formula  symmetry  case  functional  volume [Å³ per atom]  measured
rhombohedral GaH₃ (gallium hydride)  R3̄c, #167  at p = 10 GPa  r2SCAN  7  -
orthorhombic C₇H₁₃Cl₂N  P2₁2₁2₁, #19  at p = 0.5 GPa  r2SCAN+D3(BJ)  9  C7H13Cl2N (P212121) at ambient pressure: volume = 9.96 Å³/atom (293 K, diffraction)
tetragonal Ir₅Au intermetallic  P4/mmm, #123  -  LAK  15  -
orthorhombic ordered Sn₀.₅Ge₀.₅O₂  Cmmm, #65  +2.4% biaxial strain parallel to (100)  PBEsol  11  -